{"formula": "tetragonal SrMg2Sn2 intermetallic", "sg": "I4/mmm", "xc": "DFT (r2SCAN)", "volume per atom [Å³/atom]": 28.2}
{"formula": "orthorhombic SrGa6 intermetallic", "sg": "Cmmm", "xc": "DFT (r2SCAN)", "density [g cm⁻³]": 5.83, "decomposition energy (negative if stable) [meV atom⁻¹]": 103, "cohesive energy [eV/atom]": 2.93, "DOS(EF) [per eV per atom]": 0.35}
{"formula": "tetragonal KMgHF2", "sg": "P4/mmm", "xc": "hybrid DFT (HSE06)", "calculated band gap [eV]": 7.28}
{"formula": "In4Te7Cl2", "sg": "P2/m", "xc": "r2SCAN+rVV10", "volume per atom [Å³/atom]": 34.0}
{"formula": "monoclinic KBi3O4I2", "sg": "Cm", "xc": "hybrid DFT (HSE06)", "calculated band gap [eV]": 2.71}
{"formula": "dolomite-type BaTi(BO3)2", "xc": "DFT (r2SCAN)", "volume per atom [Å³/atom]": 12.0, "observed": "volume 11.92 Å³/atom (diffraction)"}
{"formula": "Na2Te", "sg": "Fm-3m", "xc": "r2SCAN+rVV10", "ΔHf [eV/atom]": -1.11, "observed": "formation enthalpy -82 kcal/mol (CaF2 type, 298 K)"}
{"formula": "Cs2AgAuCl6", "sg": "I4/mmm", "xc": "r2SCAN+rVV10", "maximum zone-center phonon frequency without the nonanalytic correction [cm-1]": 325}
{"formula": "tetragonal ordered K0.5Li0.5TaO3", "sg": "P4mm", "xc": "at 0 K, r2SCAN", "max. clamped EO coefficient rij [pm/V]": 23.36, "highest clamped EO figure of merit n³r [pm/V]": 212.8, "largest clamped electro-optic figure of merit n³r/ε with ε along the field [pm/V]": 10.26}
{"formula": "trigonal barium zinc niobium oxide Ba3ZnNb2O9", "sg": "P-3m1", "xc": "DFT (r2SCAN)", "ΔHf [eV/atom]": -3.02}
{"formula": "orthorhombic ordered Sr0.5Ca0.5TiO3", "sg": "Pmn21", "case": "non-spin-polarized", "xc": "DFT (r2SCAN)", "volume per atom [Å³/atom]": 11.6}
{"formula": "orthorhombic YAuGa intermetallic", "sg": "Pnma", "case": "wavelength: 633, thickness: 10", "xc": "DFT-PBE", "chroma √(a*² + b*²)": 5, "flat-surface solar absorptance [%]": 44, "visible light transmittance of a 10 nm thick film [%]": 33, "bandwidth of hyperbolic dispersion [eV]": 0.00}
{"formula": "Mg15H22F8", "sg": "C2/m", "xc": "hybrid DFT (HSE06)", "total magnetic moment per atom [Bohr magnetons per atom]": 0.00}
{"formula": "orthorhombic SrZnNI", "sg": "Cmcm", "case": "temperature: 300", "xc": "Boltzmann equation in PET-MAD, on a structure that the potential relaxed and DFT didn't", "MLIP-BTE ⟨κ_lat⟩ at room temperature [W/(m·K)]": 5.30, "lattice thermal conductivity (LTC) along the highest-LTC direction, MLFF-based BTE, 300 K [W/(m·K)]": 10.86, "lowest directional lattice thermal conductivity at room temperature from the Boltzmann transport equation with a machine-learning interatomic potential [W/(m·K)]": 1.45, "ratio of κL along the most conductive direction to that along the least conductive at room temperature (Boltzmann transport, ML interatomic potential)": 7.51, "direction-averaged LTC in the isotopically pure limit at room temperature (MLP-based phonon BTE) [W/(m·K)]": 5.53, "average phonon linewidth-to-frequency ratio at room temperature from the Boltzmann transport equation with a machine-learned interatomic potential [%]": 1.6}
{"formula": "tetragonal strontium hydride SrH2", "sg": "I4/mmm", "case": "temperature: 300, doping: 20", "xc": "r2SCAN's bands with HSE06's correction to the gap (with spin-orbit coupling)", "calculated band gap with SOC (negative for band overlap) [eV]": 1.64}
{"formula": "tetragonal lanthanum niobium oxide LaNbO4", "sg": "I41/amd", "xc": "DFT-PBEsol", "volume per atom [Å³/atom]": 16.2, "observed": "LaNbO4 (C2/c): volume 13.95 Å³/atom (diffraction)"}
{"formula": "cubic Cu3NbSe2S2", "sg": "F-43m", "xc": "hybrid DFT (HSE06)", "calculated minimum direct energy gap [eV]": 2.57}
{"formula": "rhombohedral ZnIn2S4", "sg": "R3m", "xc": "r2SCAN+rVV10", "volume per atom [Å³/atom]": 22.7, "observed": "volume 22.65 Å³/atom (diffraction)"}
{"formula": "rhombohedral BaTeO3", "sg": "R3m", "xc": "r2SCAN, on the structure from r2SCAN", "r2SCAN electronic dielectric constant ε∞": 4.46}
{"formula": "GeSb2Se3S", "sg": "R3m", "xc": "r2SCAN+rVV10", "total magnetic moment per atom [Bohr magnetons per atom]": 0.00}
{"formula": "K5BP2Cl2", "sg": "Cmmm", "xc": "r2SCAN+rVV10", "ΔHf [eV/atom]": -1.19}
{"formula": "rhombohedral Zr4SBr2", "sg": "R3m", "xc": "DFT (r2SCAN)", "volume per atom [Å³/atom]": 23.6}
{"formula": "monoclinic NbOBrCl", "sg": "C2", "xc": "r2SCAN+rVV10", "density [g cm⁻³]": 4.35, "cohesive energy [eV/atom]": 5.06}
{"formula": "Na2LiSbSe3", "sg": "Pna21", "xc": "r2SCAN+rVV10", "density [g cm⁻³]": 3.73, "decomposition energy (negative if stable) [meV atom⁻¹]": 38, "cohesive energy [eV/atom]": 3.09}